Calculated properties

Ag2ScInO4 [P-3m1, no. 164], indium vacancy defect by r²SCAN with HSE06 band edges (remark: further charges may be stable) -> PL band width W(300 K) for electron capture by the -2 state 0.41 eV
SiSe2 [P21/c], Al on Si's site, site 4e at 0.36 0.2 0.36 by DD-RSH-CAM (remark: further charges may be stable) -> (0/−) CTL above the VBM 0.99 eV, (0/−) CTL below the CBM 2.87 eV
ordered CuInSe0.5S1.5 [C2, no. 5] by r2SCAN -> computed minimum direct band gap 0.29 eV; vs measured: CuInSe0.5S1.5 (alloy, I-42d): band gap 1.33 eV (film, 295 K, optical transmission)
Ag2NiGaF7 [Imma, no. 74], (001) face, terminated by 4 F over Ag2Ga2, from the bulk band edges by r²SCAN+U -> EA 4.31 eV
cubic Mg3P2, lithium atom occupying a magnesium lattice site by r²SCAN with HSE06 band edges (remark: further charges may be stable) -> N_unpaired (q = +3) 0.00, N_unpaired (q = 0) 1, N_unpaired (q = -1) 0.00
zincblende BP [F-43m, no. 216], (100) face, terminated by half a plane of P over B by r2SCAN -> γ_surf 3.37 J/m2
Li2ZrI6 [R-3] by r²SCAN+rVV10 -> computed monolayer energy gap 2.12 eV, computed lowest single-layer direct bandgap 2.21 eV, computed monolayer band gap with spin-orbit coupling 1.77 eV
ordered GaSb0.75As0.25 [I-42m, no. 121], (101) face, terminated by half a plane of As over Ga, from the bulk band edges by HSE06 -> EA 3.91 eV